Calculated properties

hexagonal CaZnSi (P6₃/mmc, No. 194)
functional: r2SCAN
formation energy: -0.53 eV per atom

cubic IrSeI (F-43m, No. 216)
functional: HSE06+D3
formation energy: -0.31 eV per atom

rhombohedral KNaBi₂O₆ (R3, No. 146)
functional: r2SCAN
formation energy: -1.21 eV per atom

monoclinic BaLa₃Pr₂Ni₆ (P2₁/m, No. 11)
functional: r2SCAN
formation energy: -0.18 eV per atom

trigonal CaMg₂F₆ (P-31m, No. 162)
functional: HSE06
formation energy: -3.81 eV per atom

tetragonal ScMg₂ (I4/mmm, No. 139)
functional: r2SCAN
formation energy: -0.03 eV per atom

tetragonal thorium nitride iodide (P4/nmm, No. 129)
functional: r2SCAN+D4
formation energy: -2.07 eV per atom

hexagonal PtPb (P6/mmm, No. 191)
functional: r2SCAN
formation energy: -0.08 eV per atom
experiment: PtPb (P63/mmc): formation enthalpy -69 kJ/mol (give or take 0.034, by direct synthesis calorimetry)